First-principles data

Al3NO3 in R-3m, No. 166 / DFT-PBE / volume 9.3 Å³/atom
WMoS2Se2 in Pm, No. 6, +1% equibiaxial strain in (001) / GFN1-xTB (tight binding) (remark: doubtful: it relaxed to a cell whose proportions differ from the given one's by over 8%) / volume 18.6 Å³/atom
V2Co3Cu3 in C2/m, No. 12 / DFT-PBEsol / volume 11.0 Å³/atom
LaZn3Si2 in P6/mmm, No. 191, starting from the P6/mmm structure / DFT (r2SCAN) / volume 18.1 Å³/atom
Li4SnSiAs4 in Amm2, No. 38 / DFT-PBE / volume 21.3 Å³/atom
ordered Ge0.5Si0.5O2 in Ima2, No. 46 / DFT-PBE / volume 21.0 Å³/atom
LuGa3O6 in Cm, No. 8 / SevenNet-0 (machine-learned potential) / volume 12.1 Å³/atom
Y-123 (YBa2Cu3O7) / PET-MAD-S 1.6 (machine-learned potential) / volume 13.2 Å³/atom; vs experiment: volume 13.33 Å³/atom (diffraction)
1T-titanium(IV) selenide in P-3m1, No. 164 / optB88-vdW / volume 22.7 Å³/atom; vs experiment: volume 21.60 Å³/atom (diffraction)
Co2Ni3Al5 in Cmmm / EAM (force field) / volume 13.2 Å³/atom
ordered Si0.5Ge0.5 in P3m1, No. 156 / DFT-PBE / volume 22.1 Å³/atom
Fe2ScIn3S8 in R-3m / SevenNet-l3i5 (machine-learned potential) / volume 21.4 Å³/atom
In6AlP7 in I-4m2, No. 119, +1.5% equibiaxial strain in (001) / MACE-MPA-0 (machine-learned potential) / volume 26.0 Å³/atom
zinc-blende CdSe in F-43m / TPSS / volume 29.8 Å³/atom; vs experiment: CdSe (P63mc): volume 28.05 Å³/atom (diffraction)
Sc5GaN6 in C2/m, No. 12 / DFT-PBEsol / volume 10.9 Å³/atom
Ti2CN in Cmmm, No. 65 / GFN1-xTB (tight binding) / volume 9.5 Å³/atom